DFT results

Sc3As2S [P-3m1], +3.6% biaxial strain in the (0001) plane by GGA-PBEsol → softest optical mode frequency at q = 0 (negative if unstable) 115.0 cm⁻¹
CdMoTi₂ [#123] by r²SCAN → heat of formation -0.14 eV atom⁻¹
Si [#11], at 2 GPa by rVV10 → cell volume per atom 20.8 Å3/atom [observed: Si (Fd-3m) at ambient pressure: volume 20.02 Å³/atom (diffraction)]
CuNiTe [#216], -3% biaxial strain in the (001) plane by PBEsol+DMFT → largest long-lived d-shell local moment in the paramagnetic state 0.069 μ_B, instantaneous d-shell moment (maximum over sites) 0.926 μ_B, effective mass enhancement 1.201
2H-Ge, +2.4% biaxial strain in the (11-20) plane by Tersoff (force field) → strain energy Es 13.53 meV per atom, average in-plane stress (tensile positive) 3.819 GPa
MgSe₆Zn₅ [#156] by r²SCAN → softest optical mode frequency at q = 0 (negative if unstable) 30.05 cm⁻¹, average electronic part of the relative permittivity 5.924, long-wavelength refractive index n∞ averaged over polarisation directions 2.434, signed birefringence (nε − nω) -0.007
CGaHfTa [#164], +1% biaxial strain in the (11-20) plane by OFR2 → D(E) averaged from about 0.2 eV below to about 0.2 eV above EF 0.290 states/eV per atom
Au4CuIn [P3m1] by SevenNet-0 (machine-learned potential) → elastic stiffness constant C44 10.78 GPa, polycrystalline Poisson's ratio ν (Hill average) 0.459, polycrystalline P-wave velocity 2.723 km s⁻¹, transverse sound velocity vt of the polycrystalline aggregate 0.749 km s⁻¹, Debye temperature ΘD from the average sound velocity 97.09 K
BeCdSe₂ [#122] by GGA-PBEsol → B0 64 GPa
AuPd₂Pt [#123] by HSEsol → softest optical mode frequency at q = 0 (negative if unstable) 118.5 cm⁻¹
Ag₂Cu [#194], on the lattice of Pt2Cu by TPSS → calculated energy band gap 0.00 eV
Na2ZnSnSeTe3 [Cm] by MACE-MPA-0 (machine-learned potential) (remark: without LO-TO splitting) → top zone-centre optical mode 191 cm⁻¹